Computed values

r2SCAN gives KPb2TbTl4 in I4/mmm, No. 139 a volume per atom of 28.8 Å³ per atom.

r2SCAN gives IPdSb in P213, No. 198 a volume per atom of 26.4 Å³ per atom.

r2SCAN gives Nb3Sn5Sr in P6/mmm, No. 191 a volume per atom of 24.9 Å³ per atom.

r²SCAN+rVV10 predicts that Cs2HgO in R3m, No. 160 has a volume per atom of 32.8 Å³ per atom.

r²SCAN+rVV10 gives KPSr in Pnma, No. 62 a volume per atom of 31.4 Å³ per atom.

r²SCAN+rVV10 gives BiCo2KO6 in P312, No. 149 a volume per atom of 14.7 Å³ per atom.

vdW-DF-cx predicts that Bi3ITe in R3m, No. 160 has a volume per atom of 36.5 Å³ per atom.

r2SCAN gives B4IrRh4Sr2 in Fmmm, No. 69 a volume per atom of 14.2 Å³ per atom.

r²SCAN+rVV10 gives Cs3S4V in I-43m, No. 217 a volume per atom of 34.7 Å³ per atom. Experiment gives Cs3S4V (Pnma) a volume of 33.38 Å³/atom (153 K, diffraction).

r²SCAN+D4 gives NbTe4I in P-1 a volume per atom of 33.3 Å³ per atom.

r2SCAN gives PtSbSr in P-6m2, No. 187 a volume per atom of 27.0 Å³ per atom.

r2SCAN predicts that NbO(PO4) in C2/c has a volume per atom of 12.8 Å³ per atom. As measured, NbO(PO4) (P4/n) has a volume of 11.97 Å³/atom (diffraction).

r2SCAN predicts that As2GeTe2 in P21/m, No. 11 has a volume per atom of 27.9 Å³ per atom.

r²SCAN+rVV10 predicts that GaCr3O4(OH)4 in R3m has a volume per atom of 8.6 Å³ per atom.

r2SCAN gives CuLi5NiSi2 in P3m1, No. 156 a volume per atom of 13.0 Å³ per atom.

r2SCAN predicts that BaH2Tl2 in P-3m1, No. 164 has a volume per atom of 22.6 Å³ per atom.